Simulation summary

Compound & Space group & System & Theory & Cell volume per atom [Å³/atom] & measured \\
\hline
GeH & P42/mmc & - & DFT (PBE) & 12.4 & - \\
S4 Si1 Zr1 & R-3m & - & r2SCAN meta-GGA & 17.8 & - \\
Ni1 Pd2 Pt1 Si4 & Pm & - & MACE-MPA-0 (machine-learned potential) & 14.2 & - \\
Cd1 O2 Sn1 & P4mm & - & vdW-DF-C09 & 16.2 & - \\
perovskite BaSnO$_3$ & - & relaxed from Pm-3m & DFT (PBEsol) & 14.1 & volume = 13.87 Å³/atom (diffraction) \\
Cs2 F6 Ti1 & P-3m1 & [1-100] axis strained uniaxially by +2.4% & r2SCAN meta-GGA & 18.5 & unstrained Cs2 F6 Ti1 (P-3m1): volume = 18.59 Å³/atom (295 K, diffraction) \\
SnSe & Pm-3m & - & PET-OMAD-S (machine-learned potential) & 23.4 & SnSe (Fm-3m): volume = 27.27 Å³/atom (diffraction) \\
S3 W1 & P6/mmm & - & DFT (PBE) & 27.9 & - \\
beta-Cu$_2$P$_2$O$_7$ & C2/m & - & SevenNet-l3i5 (machine-learned potential) & 11.6 & volume = 10.91 Å³/atom (diffraction) \\
Nb1 Ni2 Zr1 & Pm & - & PET-OMat-S (machine-learned potential) & 15.7 & - \\
Cl3 Ge1 I3 In1 Tl1 & R3m & (0001)-plane biaxial strain: -1% & rev-vdW-DF2 & 31.9 & - \\
Cu6 Fe1 O4 & P4$_2$/nmc & - & PBE+U & 12.4 & - \\